First-principles data

## Hf4Nb4ZnIn in Cmmm
LDA results
mean atomic volume: 18.4 Å³/atom

## Mo6RuCo in Pm-3, No. 200, on the lattice of V6RuCo
r2SCAN results
average nearest-neighbour interatomic distance: 2.397 Å
average Mo-site bond length (14 nearest neighbors): 2.722 Å

## SrNiGe in P4/nmm, No. 129
LDA results
DOS near EF (about ±0.2 eV): 0.808 states/eV per atom

## hafnium disulphide in R-3m, No. 166
r2SCAN+rVV10 results
crystallographic density Dx: 5.866 g/cm3
average nearest-neighbour interatomic distance: 2.542 Å
cell parameter a: 3.634 Å
c lattice constant: 18.02 Å
average Hf-site bond length (6 nearest neighbors): 2.542 Å
experiment: HfS2 (hexagonal, P-3m1): density 6 g/cm³

## CaScPt2Al in I-4m2, No. 119
r2SCAN+SOC results
remark: doubtful: it includes the strain energy of another functional's geometry
E_form: -1.10 eV/atom

## ZnGeSe3 in R-3, No. 148
PBEsol results
elastic stiffness coefficient c33: 25.28 GPa
elastic stiffness coefficient c44: 3.80 GPa
Poisson's ratio (Hill): 0.328

## In2SnS in I-42d, No. 122, +1.5% biaxial strain in the (001) plane
PET-OMat-S (machine-learned potential) results
mean atomic volume: 32.7 Å³/atom

## antiperovskite Ca3PbO in Pm-3m, No. 221
r2SCAN results
cell parameter a: 4.837 Å
crystallographic density Dx: 5.040 g/cm3
average nearest-neighbour interatomic distance: 2.619 Å
mean interatomic distance between lead and its 12 nearest neighbouring atoms: 3.420 Å
experiment: a = 4.85 Å (single crystal, 295 K, single-crystal X-ray diffraction)

## SrPb5Te6 in C2/m
HSE06 results
theoretical bandgap: 1.57 eV

## InAlSe2 in C2/c, No. 15
HSE06 results
theoretical bandgap: 0.96 eV

## Zr4GaSnC2 in P-6m2, No. 187
r2SCAN results
phonon-limited basal-plane resistivity at 300 K: 17.27 μΩ-cm
e-ph resistivity at 300 K (I ∥ c): 41.67 μΩ-cm
electron-phonon coupling constant λ: 0.317
mean free path of electrons at 300 K: 10.78 nm

## Pb5Se4Te in C2/m, No. 12, +1.5% uniaxial strain along [001]
BLYP results
mean atomic volume: 33.5 Å³/atom